[MACE-MPA-0 (machine-learned potential)] LiCr2IO6 in R3: volume = 11 Å³/atom
[PET-MAD-S 1.6 (machine-learned potential)] Ir₇Rh₂ in P3̄1m, no. 162: volume = 14 Å³/atom
[r2SCAN+rVV10] Y₂NiF₈ in C2/m, no. 12: volume = 13 Å³/atom
[PET-OMat-S (machine-learned potential)] PtAg₂Cu₃ in R3m, no. 160: volume = 15 Å³/atom
[DFT-PBEsol] HfSi₂ in P6₂22, no. 180: volume = 16 Å³/atom; vs measured: HfSi2 (Cmcm): volume = 16.23 Å³/atom (diffraction)
[DFT-r2SCAN] YSc2Hf3C6 in C2/m: volume = 13 Å³/atom
[DFT-PBEsol] Zr₂TaC₂N in P3m1, no. 156: volume = 12 Å³/atom
[PET-OMat-S (machine-learned potential)] ScCo₆Ge₄Si₂ in P6/mmm, no. 191: volume = 13 Å³/atom